Calculated properties

When BAsO4 (I-4) is measured, the volume is 11.26 Å³/atom (diffraction). Within DFT (LDA), cristobalite-type BAsO$_{4}$ is found to have a V/N of 10.7 Å3/atom. Within r²SCAN+D3(BJ), 1T-HfSe$_{2}$ (pressurized to 1 GPa) is found to have a V/N of 24.5 Å3/atom. Within PET-MAD-S 1.6 (machine-learned potential), LiCdAs (P63mc) is found to have a V/N of 20.6 Å3/atom. As measured, MgB2 (P6/mmm) has a volume of 9.68 Å³/atom (diffraction). hexagonal MgB$_{2}$ was studied in r²SCAN-L, where its V/N equals 9.4 Å3/atom.